Simulation summary

crystal; symmetry; case; functional; remark; result; experiment
AsBrCdZn; R3m; -; PET-MAD-S 1.6+D3(BJ) (machine-learned potential); -; "second-order elastic constant C44 5.49 GPa; Poisson's ratio ν_H in the Hill approximation 0.419"; -
face-centered cubic technetium; -; -; PBE; -; "second-order elastic constant C44 173.4 GPa; Poisson's ratio ν_H in the Hill approximation 0.298; longitudinal sound velocity v_l (polycrystalline) 6.580 km s⁻¹; S-wave velocity of the polycrystalline material 3.529 km s⁻¹; Θ_D (elastic) 481.5 K"; "Tc (P63/mmc): Debye temperature = 454 K (compiled low-temperature limit); Tc (hcp, P63/mmc): Poisson's ratio = 0.31, longitudinal speed of sound = 6220 m/s (polycrystal, 298 K), transverse speed of sound = 3270 m/s (polycrystal, 298 K)"
Hg2S3Zn; P3m1; -; MACE-MPA-0 (machine-learned potential); -; "second-order elastic constant C44 15.47 GPa; Poisson's ratio ν_H in the Hill approximation 0.348; longitudinal sound velocity v_l (polycrystalline) 3.471 km s⁻¹; S-wave velocity of the polycrystalline material 1.674 km s⁻¹; Θ_D (elastic) 192.3 K"; -
BiFe2O6Ru; R3; -; PET-OMat-S (machine-learned potential); not the ground state; second-order elastic constant C44 46.22 GPa; -
diniobium carbide; P-3m1; at the lattice parameters of Sc2C; PBEsol; -; "second-order elastic constant C44 3.53 GPa; direction-averaged Drude plasma frequency 2.901 eV; unscreened plasma energy in the basal plane 2.957 eV; Drude plasma energy ħω_p along the c axis 2.786 eV; ρ × λ (directional average) 15.00 10⁻¹⁶ Ω m²; basal-plane resistivity scaling figure of merit (ρ_0λ) 14.55 10⁻¹⁶ Ω m²"; -
niobium arsenide; I41md; -; r2SCAN; -; "second-order elastic constant C44 90.13 GPa; Poisson's ratio ν_H in the Hill approximation 0.267; longitudinal sound velocity v_l (polycrystalline) 6.131 km s⁻¹; S-wave velocity of the polycrystalline material 3.459 km s⁻¹; Θ_D (elastic) 440.5 K"; Debye temperature = 450 K (Weyl semimetal phase, single crystal, calorimetric, thermal relaxation calorimetry)
ordered In0.5Ga0.5Sb; P3m1; -; PBE; -; second-order elastic constant C44 18.59 GPa; -
ScAlP2; P3m1; -; PET-OMat-S (machine-learned potential); -; "second-order elastic constant C44 8.83 GPa; Poisson's ratio ν_H in the Hill approximation 0.396; longitudinal sound velocity v_l (polycrystalline) 6.070 km s⁻¹; S-wave velocity of the polycrystalline material 2.519 km s⁻¹; Θ_D (elastic) 296.2 K"; -
B2NP; P3m1; -; PET-OMat-S (machine-learned potential); -; "second-order elastic constant C44 164.2 GPa; Poisson's ratio ν_H in the Hill approximation 0.192; calculated Vickers hardness (empirical relation) 25.07 GPa; longitudinal sound velocity v_l (polycrystalline) 11.75 km s⁻¹; S-wave velocity of the polycrystalline material 7.250 km s⁻¹; Θ_D (elastic) 1155 K"; -
NiPd; P-6m2; -; PET-OMat-S (machine-learned potential); -; "second-order elastic constant C44 44.49 GPa; Poisson's ratio ν_H in the Hill approximation 0.360; longitudinal sound velocity v_l (polycrystalline) 4.948 km s⁻¹; S-wave velocity of the polycrystalline material 2.312 km s⁻¹; Θ_D (elastic) 326.9 K"; -
AuSSbSe; R3m; -; MACE-MPA-0 (machine-learned potential); -; "second-order elastic constant C44 3.06 GPa; Poisson's ratio ν_H in the Hill approximation 0.431"; -
Cr4N3; I4/mmm; -; PET-OMat-S (machine-learned potential); -; "second-order elastic constant C44 81.34 GPa; Poisson's ratio ν_H in the Hill approximation 0.209; longitudinal sound velocity v_l (polycrystalline) 6.916 km s⁻¹; S-wave velocity of the polycrystalline material 4.192 km s⁻¹; Θ_D (elastic) 658.9 K"; -
N2NbTi; P-6m2; -; PET-OMAD-S (machine-learned potential); -; "second-order elastic constant C44 136.9 GPa; Poisson's ratio ν_H in the Hill approximation 0.243; longitudinal sound velocity v_l (polycrystalline) 8.511 km s⁻¹; S-wave velocity of the polycrystalline material 4.960 km s⁻¹; Θ_D (elastic) 758.2 K"; -
trigonal Te; P3121; -; PBE+D3(BJ); doubtful; "second-order elastic constant C44 47.62 GPa; Poisson's ratio ν_H in the Hill approximation 0.230"; C44 = 31.4 GPa (trigonal, single crystal), Poisson's ratio = 0.33 (hexagonal)
face-centered cubic platinum; -; -; LDA; -; "second-order elastic constant C44 87.41 GPa; Poisson's ratio ν_H in the Hill approximation 0.390; longitudinal sound velocity v_l (polycrystalline) 4.309 km s⁻¹; S-wave velocity of the polycrystalline material 1.827 km s⁻¹; Θ_D (elastic) 250.9 K"; C44 = 76.5 GPa (fcc), Poisson's ratio = 0.377, longitudinal speed of sound = 4.15 km/s, transverse speed of sound = 1.67 km/s (298 K), Debye temperature = 226 K (from elastic constants)
ordered In0.5Al0.5Sb; R3m; -; PET-OMat-S (machine-learned potential); -; "second-order elastic constant C44 19.01 GPa; Poisson's ratio ν_H in the Hill approximation 0.287; calculated Vickers hardness (empirical relation) 3.259 GPa; longitudinal sound velocity v_l (polycrystalline) 3.873 km s⁻¹; S-wave velocity of the polycrystalline material 2.118 km s⁻¹; Θ_D (elastic) 218.7 K"; -